- ordered InP0.25As0.25Sb0.5 (R3m, rhombohedral): PET-MAD-S 1.6 (machine-learned potential) compression modulus 50 GPa
- Bi6AlGa5 (P3m1, trigonal): PET-OMAD-S (machine-learned potential) compression modulus 38 GPa
- MgLiF3 (Pm-3m, cubic): SevenNet-l3i5 (machine-learned potential) compression modulus 66 GPa
- Ag3IBr2 (P-3m1, trigonal): r2SCAN compression modulus 43 GPa
- diaspore (HAlO2) (Pnma, orthorhombic): SevenNet-0 (machine-learned potential) compression modulus 157 GPa [expt.: bulk modulus 145.3 GPa (ultrasonics by Haussühl)]
- Mg2HfSiO6 (R3): r2SCAN+D3(BJ) compression modulus 174 GPa
- PbAlAg6 (Pmm2, orthorhombic): MACE-MPA-0 (machine-learned potential) compression modulus 66 GPa
- indium nitride: PBEsol+D3(BJ) compression modulus 130 GPa [expt.: bulk modulus 139 GPa (wurtzite, from measured elastic constants)]
- Zr4Al2CN (P-3m1): PET-OMat-S (machine-learned potential) compression modulus 123 GPa
- magnesium orthogermanate (P-3m1, trigonal): r2SCAN compression modulus 120 GPa [expt.: Mg2GeO4 (phase not stated): bulk modulus 179 GPa]
- Na2MgHg (P63/mmc): LDA compression modulus 26 GPa
- MoNbN2 (P-3m1, trigonal): PET-MAD-S 1.6 (machine-learned potential) compression modulus 300 GPa
- La4N2Te3 (Pnnm): SevenNet-l3i5 (machine-learned potential) compression modulus 47 GPa
- GaIn2P3 (P3m1, trigonal): GFN1-xTB (tight binding) compression modulus 70 GPa
- hexagonal-diamond germanium (P63/mmc, hexagonal): r2SCAN compression modulus 73 GPa [expt.: Ge (Fd-3m): bulk modulus 77.2 GPa (isothermal)]
- spinel manganese gallate: PBEsol compression modulus 180 GPa